Computed values

| Formula | Symmetry | Case | Method | Remark | Result | experiment |
|---|---|---|---|---|---|---|
| Tl₄H₃F | - | two-dimensional (2D) nanosheet | HSE03 | - | calculated band gap 1.5 eV | - |
| trigonal Cd₃SSe₂(101̄0) surface | No. 164 | thickness t = 3.4 Å | PBEsol | doubtful: the gap is so narrow that the bands may be crossed or inverted | calculated band gap 0.1 eV | - |
| cubic Si₅C₃ | No. 215 | In(Si) (next to 4 Si), substituted fraction x = 1/20 | PET-OMat-S (machine-learned potential) | - | substitution energy 4.0 eV | - |
| rocksalt muriate of potash(0 0 1) surface | - | thickness t = 18.7 Å | HSE06 | - | calculated band gap 6.3 eV | bulk KCl (NaCl type, Fm-3m): band gap 8.5 eV |
| hexagonal iron monogermanide(101̄0) surface | No. 191 | thickness t = 10.0 Å | PBE | - | density of states within about 0.2 eV of the Fermi level 0.621 states/eV per atom; spin polarisation near the Fermi level -27.77 %; largest spin moment on one atom 2.092 μB | - |
| trigonal Si₂CGe(112̄0) surface | No. 156 | thickness t = 8.7 Å | PBE+D3(BJ) | - | ionization energy 4.4 eV | - |
| theta-aluminum(III) oxide | - | - | vdW-DF-cx | - | calculated band gap 4.3 eV | band gap 7.4 eV (θ) |
| orthorhombic NiCoW₂ | No. 47 | - | PET-OMat-S (machine-learned potential) | - | formation energy 0.1 eV per atom | - |
| rhombohedral Hf₄C₃N | No. 166 | - | SevenNet-l3i5 (machine-learned potential) | - | volume 12 Å³ per atom | - |
| rock-salt PbSe | Fm-3m | - | PBE | - | volume 30 Å³ per atom | volume 28.71 Å³/atom (diffraction) |
| TaNbC | P3m1 | (11-20) surface, 7.8 Å film | PBE | - | density of states within about 0.2 eV of the Fermi level 0.643 states/eV per atom | - |
| rhombohedral Ga₃InSbP₃ | No. 160 | - | LDA | - | hole mass (harmonic mean over directions) 0.341 m_e; shear modulus (Hill average) 40.74 GPa; Young's modulus (Hill average) 103.2 GPa; highest zone-centre vibration of the computed cell 336.7 cm⁻¹; energy of mixing from In4SbP3 and Ga4SbP3 in the P-43m structure 17.86 meV/atom; Poisson's ratio (Hill average) 0.266 | - |
| orthorhombic PtNiCoSi₆ | No. 44 | - | SevenNet-l3i5 (machine-learned potential) | - | volume 14 Å³ per atom | - |
| Ga8Te4SeS3 | P3m1 | - | PBEsol+D3(BJ) | doubtful: it includes the strain energy of another functional's geometry | formation energy -0.4 eV per atom | - |
| rhombohedral GeTiO₃ | No. 148 | two-dimensional (2D) nanosheet, layer number N = 1 | MACE-MPA-0 (machine-learned potential) | doubtful: it includes the strain energy of another functional's geometry | formation energy -2.4 eV per atom | - |
| orthorhombic Ti₃ZrO₈ | No. 65 | neutral V(Ti) (site 2 of 2), 24-atom host supercell, chemical potentials taken from the elemental phases | MACE-MPA-0+D3(BJ) (machine-learned potential) | - | formation energy 14.8 eV | - |